First-principles data

Within PBE+D3(BJ), HfTaSe4 [P2/m] (-1.2% biaxial strain in the (100) plane) is found to have a volume per atom of 22.0 A^3/atom.
Within MACE-MPA-0 (machine-learned potential), bcc titanium (at 2 GPa) is found to have a volume per atom of 16.6 A^3/atom. Measurements on Ti (Im-3m) at ambient pressure find a volume of 17.68 Å³/atom (298 K, diffraction).
CrHf₄NbN₆ [No. 164] (+2.4% uniaxial strain along [0001]) was studied in PET-OMat-S (machine-learned potential), where its volume per atom equals 11.1 A^3/atom.
PtAgCu₄ [No. 6] (+0.5% biaxial strain in the (001) plane) was studied in EAM (force field), where its volume per atom equals 13.2 A^3/atom.
ordered Mg₀.₂Zn₀.₈O [No. 8] (+1% biaxial strain in the (100) plane) was studied in SevenNet-l3i5 (machine-learned potential), where its volume per atom equals 12.5 A^3/atom.
Within PET-OMat-S (machine-learned potential), GeSiCSn [No. 160] (-3% biaxial strain in the (0001) plane) is found to have a volume per atom of 18.1 A^3/atom.
SC16 gallium(III) arsenide (at 4 GPa) was studied in PET-OMat-S (machine-learned potential), where its volume per atom equals 20.6 A^3/atom. Experiment gives GaAs (F-43m) at ambient pressure a volume of 22.59 Å³/atom (diffraction).
Within PBEsol, InCuO [Cmme] (at 5 GPa) is found to have a volume per atom of 14.8 A^3/atom.